Simulation summary

crystal  symmetry  functional  remark  result  experiment
KIO3  Pmn21  PET-OMat-S (machine-learned potential)  -  volume 18.9 Å³/atom  KIO3 (P1): volume 17.76 Å³/atom (diffraction)
Sr2YFeO6  Fm-3m  RPA@r²SCAN  not the ground state  formation energy -2.68 eV/atom  -
Pb3MgSnTe5  R3m  DFT (PBEsol)  doubtful  electron effective mass 0.17 m_e  -
PdNiBi  P-62m  MACE-MPA-0 (machine-learned potential)  without LO-TO splitting  highest zone-center phonon 232 cm-1  -
YCu4Ga2  I4/mmm  PET-OMat-S (machine-learned potential)  without LO-TO splitting  highest zone-center phonon 280 cm-1  -
RhCu2  P-3m1  optB88-vdW  -  volume 12.8 Å³/atom  -
LaAuSe2  Pnnm  optB88-vdW  -  volume 28.5 Å³/atom  -
Sr4In6O12Te  I-43m  DFT (PBEsol)  -  formation energy -1.82 eV/atom  -